Computed values

monoclinic TiNb₃SSe₇ in Pm, #6; rev-vdW-DF2; V/N 21.7 Å³/atom
orthorhombic Pt₃Ag₅ in Cmmm, #65; SevenNet-l3i5 (machine-learned potential); compression modulus 133 GPa
monoclinic NaGaCl₃Br in Cm, #8, [010] axis strained uniaxially by -3.6%; DFT-r2SCAN; V/N 29.1 Å³/atom
Ba4MgO5 in I4/m; DFT-r2SCAN; calculated band-gap energy 2.66 eV
cubic NiCo₂ in Fd3̄m, #227, using the RhCo₂ cell parameters; DFT-PBEsol; magnetic moment 1.38 μB/atom
Rh2Co in C2/m, +1.5% uniaxial strain along [010]; MACE-MPA-0 (machine-learned potential); ΔE vs. the undeformed cell 3.111 meV/atom; applied uniaxial stress (σ > 0 for tension) 4.887 GPa
tetragonal Fe₃B₂ in P4/mbm, #127; DFT (LDA); electronic density of states near the Fermi level (within about 0.2 eV) 0.868 states/eV per atom; DOS spin polarization near E_F -27.23 %; largest on-site spin moment 1.740 μ_B
MgAl2Te4 in Ama2; DFT-PBEsol; E_f -0.49 eV/atom
trigonal MoW₂Se₃Te₃ in P3m1, #156, at a pressure of 1 GPa; DFT-HSE06; electronic density of states near the Fermi level (within about 0.2 eV) 0.221 states/eV per atom
TiMoS2Se2 in P3m1, +1.5% uniaxial strain along [11-20]; GFN1-xTB (tight binding) (remark: doubtful: it relaxed to a cell whose proportions differ from the given one's by over 8%); ΔE vs. the undeformed cell 1.437 meV/atom; applied uniaxial stress (σ > 0 for tension) 1.550 GPa
anticotunnite dilithium oxide, biaxial ε_∥ = +3%, (100) plane; SevenNet-l3i5+D3(BJ) (machine-learned potential); V/N 7.6 Å³/atom; vs experiment: unstrained Li2O (Fm-3m): volume = 8.19 Å³/atom (diffraction)
tetragonal Rb₂CdTiO₄ in I4̄, #82, using the K₂CdTiO₄ cell parameters; DFT-r2SCAN; G_VRH 9.29 GPa; isotropic Young's modulus in the Voigt–Reuss–Hill (VRH) scheme 26.54 GPa; stiffness matrix element C11 131.6 GPa; stiffness matrix element C12 65.23 GPa; stiffness matrix element C13 64.42 GPa